Formula  Space group  Case  lab value  Functional  Remark  Result
ordered Si0.5Ge0.25Sn0.25  P3m1, No. 156  neutral Si on the Ge site (Si_Ge), 36-atom supercell, elemental reference states  -  PET-OMAD-S (machine-learned potential)  -  formation energy E_f 0.11 eV
Ba2ZrSnO6  P4/mmm, No. 123  substitutional Hf on the Zr site (Hf_Zr), 1 of 4 replaced  undoped BaZr0.5Sn0.5O3 (alloy, Pm-3m): band gap = 4.2 eV (UV-vis diffuse reflectance at room temperature)  LDA  -  calculated largest gap near E_F 1.619 eV; calculated E_gap (HOMO-LUMO) 1.619 eV
Bi3SbSe2Te4  Cm, No. 8  -  -  PBEsol  -  formation enthalpy -0.24 eV atom⁻¹
ScHf3Al12  P4mm, No. 99  substitutional In on the Al site (In_Al) (site 7 of 8), 1 of 24 replaced  -  PBE  -  substitution energy E_sub 0.51 eV
Na2Li2Ba3SrH12  P-4m2, No. 115  -  -  PBE  -  formation enthalpy -0.41 eV atom⁻¹
ferroelectric lithium tantalate  -  -  -  LDA  -  highest Gamma-point phonon wavenumber of the calculated cell 920.5 cm⁻¹
SiO2  -  (001) film, about 9 Å thick, with Se for the outermost O  -  PBE  -  calculated E_gap 2.39 eV
ordered Cd0.5Zn0.5Cl2  P2/m, No. 10  freestanding sheet, 3-layer slab  -  PBE  -  calculated min. direct gap 3.855 eV
nickel monosilicide (NiSi)  -  film with its surfaces parallel to the (100) planes, ~10 Å thick  -  PBE  -  density of electronic states g(E) within roughly 0.2 eV on either side of the Fermi level 0.421 states/eV per atom
Ac  -  (110) film, about 10 Å thick, with Y for the outermost Ac  -  r2SCAN  -  workfunction 3.14 eV
Hf4Nb2CN5  P3m1, No. 156  -  -  SevenNet-l3i5 (machine-learned potential)  -  G_Hill 113.7 GPa; Hill Young's modulus E_H 299.7 GPa; elastic modulus C11 427.9 GPa; elastic modulus C12 197.7 GPa; elastic modulus C13 210.9 GPa; elastic modulus C33 371.7 GPa
Ga6AsP3N2  P1, No. 1  -  -  PBE0  doubtful: it includes the strain energy of another functional's geometry  energy of mixing ΔE_mix (reference states: Ga3P2N and Ga3As2N, both in space group Cmc21) 2.897 meV/atom
MgSiSb2  Pna2_1, No. 33  (0 1 0) facet, 4.5 Å slab  -  PBE  -  surface formation energy 0.38 J m-2
silver selenide (Ag2Se)  Cmcm, No. 63  -  Ag2Se (P212121): volume = 19.80 Å³/atom (diffraction)  SevenNet-0 (machine-learned potential)  -  cell volume per atom 24.2 Å^3/atom
Sc3Al  P6_3/mmc, No. 194  (0001) facet, 9.9 Å slab  -  LDA  doubtful: it includes the strain energy of another functional's geometry  surface formation energy 1.47 J m-2
InAlGa2P4  Cm, No. 8  -  -  PBE  -  electron band mass 0.22 m0
chalcopyrite copper indium telluride  -  (1 1 0) facet, 8.9 Å slab  -  SevenNet-l3i5 (machine-learned potential)  -  surface formation energy 0.26 J m-2
Ta3Al5  P4/mmm, No. 123  -  -  PBE  -  density of electronic states g(E) within roughly 0.4 eV on either side of the Fermi level 0.442 states/eV per atom
rocksalt titanium nitride  -  substitutional S on the N site (S_N), 1 of 16 replaced  -  PBE  -  density of electronic states g(E) within roughly 0.4 eV on either side of the Fermi level 0.428 states/eV per atom
AlN  F-43m  Cd substituting for Al, 1 in 16  undoped AlN (zincblende, F-43m): band gap = 5.4 eV (298 K)  HSE06  -  calculated largest gap near E_F 3.915 eV; calculated E_gap (HOMO-LUMO) 0.000 eV; net spin magnetisation per cell 1 μ_B; largest atomic spin magnetic moment 0.134 μ_B
WC-type vanadium nitride  P-6m2, No. 187  -  VN (cubic, Fm-3m): formation enthalpy = -217.1 kJ/mol, or -1.125 eV/atom (298 K)  SevenNet-l3i5 (machine-learned potential)  -  formation enthalpy -1.20 eV atom⁻¹
cotunnite-type SrH2  Pnma  (001) surface, 10.8 Å film  -  optB88-vdW  doubtful: it includes the strain energy of another functional's geometry  surface formation energy 0.72 J m-2
HfSi  P63/mmc  -  -  PBE  -  density of electronic states g(E) within roughly 0.2 eV on either side of the Fermi level 0.327 states/eV per atom
BiSbAs2O10  P-1, No. 2  -  -  PBE  -  cell volume per atom 14.8 Å^3/atom
Ti5CN4  Immm  (010) surface, 6.4 Å film  -  PBE  -  workfunction 3.08 eV
W2MoCrN4  Cm  (010) surface, 7.1 Å film  -  PBEsol  -  magnetization M 0.09 μB per atom
BiSbSe2Te  R3m, No. 160  freestanding sheet, 1L  -  PBE+D3(BJ)  -  cleaving energy 0.43 J m-2
CuIn2PS2  I-4m2, No. 119  (1 0 0) facet, 4.0 Å slab  -  PBE+D3(BJ)  -  electron affinity χ 3.98 eV
TiTaO4  I-4m2  (100) surface, 3.9 Å film  -  PBE  -  workfunction 3.89 eV
Nb3Sb  Pm-3n, No. 223  -  a = 5.26 Å (A15), density = 8.83 g/cm³ (β-W)  r2SCAN  -  unit-cell parameter a 5.281 Å; mass density 9.031 g/cc; average distance from each atom to its closest neighbor 2.718 Å; mean interatomic distance between antimony and its 12 nearest neighbouring atoms 2.952 Å
ordered Hf0.5Ti0.5O2  P-42_1m, No. 113  (1 0 0) facet, 9.3 Å slab  -  MACE-MPA-0 (machine-learned potential)  -  surface formation energy 0.79 J m-2
iron distannide (FeSn2)  I4/mcm, No. 140  (1 0 1) facet, 6.1 Å slab  -  r2SCAN  not the ground state; doubtful  workfunction 4.23 eV